Q: What does HSE06, as a correction to r2SCAN+rVV10 give for a (110)-oriented surface of Zn₄TeSe₂S [I4̄2m]?
A: The ionisation energy by HSE06 at the most stable face is 6.12 eV and the electron affinity by HSE06 is 3.60 eV.

Q: What does r2SCAN give for NiInO3 [Pnma]?
A: The largest atomic moment is 0.95 μB, the magnetisation is 0.23 T, the size of the spin polarisation at Fermi level is 100 % and the lead of parallel spins over the best other order is 35 meV per magnetic atom.

Task: estimate the r2SCAN+rVV10 result for a (100)-oriented surface of spinel Y₂MgSe₄.
Answer: ionization energy 5.8 eV

Q: What does r2SCAN give for Mn₃₁InN₃₂ [I4/mmm]?
A: The volume is 9 Å³ per atom.

Q: What does r2SCAN+rVV10 give for Y2TeSe [R3m]?
A: The formation energy is -1.8 eV per atom.

Task: estimate the G0W0@r2SCAN result for clinobarylite (BaBe₂Si₂O₇).
Answer: calculated band gap by G0W0 9.20 eV

Q: What does r2SCAN give for KGaTe2 [I-42d]?
A: The elongation of the equilibrium shape is 1.12, the flatness of the equilibrium shape is 1, the share of the equilibrium shape on its main form of face is 46.3 %, the mean surface energy of the equilibrium shape is 0.24 J/m² and the sphericity of the equilibrium shape is 0.92.

Q: What does r2SCAN give for MoNi3 [Pmmn]?
A: The shear modulus is 98 GPa and the Young's modulus is 262 GPa.

Task: estimate the r2SCAN+rVV10 result for HgCTe [Cmcm] (NM calculation).
Answer: volume 24 Å³ per atom

Task: estimate the r2SCAN result for YGa₇(BF₄)₈ [I4̄2m].
Answer: density 2.51 g/cm³, energy above competing phases 123 meV/atom and cohesive energy 4.74 eV/atom

Task: estimate the r2SCAN result for the dilute limit of Br doping in MgTi₅N₆ [C2/m].
Answer: heat of solution of Br on N's site 3.71 eV, heat of solution of Br on N's site at saturation 6.29 eV and change of volume by one atom of Br on N's site 16.7 Å³

Task: estimate the r2SCAN+U result for zinc-blende strontium oxide.
Answer: calculated least direct gap 3.73 eV
Experiment gives SrO (Fm-3m) a smallest direct gap of 5.79 eV (at X, at an unstated temperature, by optical measurements, on a single crystal).